Simulation summary

Compound & Symmetry & Theory & Remark & Cell volume per atom [Å³ per atom] & expt. \\
\hline
rock-salt hafnium(III) nitride & Fm$\bar{3}$m, cubic & SCAN & - & 11.4 & volume 11.53 Å³/atom (diffraction) \\
zircon-type yttrium chromate(V) & - & r²SCAN+D3 & D3 may have made this false & 13.1 & volume 13.17 Å³/atom (diffraction) \\
manganese(II) aluminate spinel & - & vdW-DF2 & - & 10.4 & - \\
Tl$_{2}$O (dithallium oxide) & R$\bar{3}$m, rhombohedral & r²SCAN & - & 23.8 & volume 22.51 Å³/atom (diffraction) \\
RbCuZrSe$_{3}$ & Cmcm, orthorhombic & HSE06 & - & 25.8 & - \\
orthorhombic barium diiodide & Pnma, orthorhombic & HSE06+D3 & - & 39.9 & volume 42.18 Å³/atom (diffraction) \\
cubic vanadium(II) oxide & - & r²SCAN & - & 9.7 & volume 8.74 Å³/atom (diffraction) \\
1T-zirconium(IV) selenide & - & MS2 & - & 26.7 & - \\
zero-dimensional perovskite tetracesium lead hexabromide & R$\bar{3}$c, rhombohedral & optB86b-vdW & - & 41.8 & volume 42.84 Å³/atom (diffraction) \\
L12 TmIn$_{3}$ & - & r²SCAN+D4 & - & 23.7 & volume 22.10 Å³/atom (diffraction) \\
β-tripotassium hexafluoroaluminate & - & SCAN & - & 14.8 & - \\
Nd3Te4 & I-43d & LDA & - & 28.7 & volume 29.95 Å³/atom (diffraction) \\
rock-salt caesium fluoride & Fm$\bar{3}$m, cubic & PET-OMat (a learned potential that was trained on PBE), at its own relaxed structure and not DFT's & - & 28.6 & volume 27.11 Å³/atom (diffraction) \\
P$_{2}$Se$_{5}$ (diphosphorus pentaselenide) & P2$_{1}$/c, monoclinic & r²SCAN+D4 & - & 27.2 & volume 26.97 Å³/atom (295 K, diffraction) \\
diaspore (aluminium oxide hydroxide) & - & r²SCAN & - & 7.3 & volume 7.38 Å³/atom (diffraction) \\
Bi2Mo2O9 & P21/c & revPBE+D3 & D3 may have made this false & 14.9 & volume 14.81 Å³/atom (diffraction) \\
SbF$_{3}$ (Swarts reagent) & Ama2, orthorhombic & BLYP & - & 19.5 & volume 16.76 Å³/atom (diffraction) \\
ZrPd & Cmcm, orthorhombic & r²SCAN+D4 & - & 18.9 & - \\
L21 Pd$_{2}$HfAl & - & vdW-DF-cx & - & 16.1 & - \\
orthorhombic lithium tetrahydridoborate & - & PBEsol & - & 8.3 & - \\
cubic spinel cadmium dichromium tetraoxide & - & revPBE & - & 11.9 & volume 11.34 Å³/atom (diffraction) \\
cubic diamond (carbon) & - & r²SCAN, at 300 K with vibrations & - & 5.7 & volume 5.67 Å³/atom (323 K, diffraction) \\
Cr5B3 & I4/mcm & BLYP & - & 9.5 & volume 9.18 Å³/atom (diffraction) \\
AuIn2 & Fm-3m & HSEsol & - & 22.9 & volume 22.91 Å³/atom (diffraction) \\
rock-salt barium monotelluride & - & PBEsol & - & 41.8 & volume 42.62 Å³/atom (diffraction) \\
cubic caesium lead chloride & Pm$\bar{3}$m, cubic & r²SCAN & - & 36.5 & volume 35.22 Å³/atom (diffraction) \\
hexagonal La2O2S & P-3m1 & SCAN & - & 19.7 & volume 19.70 Å³/atom (diffraction) \\
rock-salt RbH & Fm-3m & AM05 & - & 27.4 & volume 27.35 Å³/atom (298 K, diffraction) \\
YAg2 & I4/mmm & PET-MAD (a learned potential that was trained on r²SCAN), at its own relaxed structure and not DFT's & - & 21.3 & - \\
B2 YCu & - & vdW-DF-cx & - & 20.4 & - \\
Zn$_{2}$Mo$_{3}$O$_{8}$ & P6$_{3}$mc, hexagonal & AM05 & - & 10.9 & volume 11.00 Å³/atom (18 K, diffraction) \\
K$_{2}$AgVS$_{4}$ & Fddd, orthorhombic & SCAN & - & 25.8 & volume 26.18 Å³/atom (diffraction) \\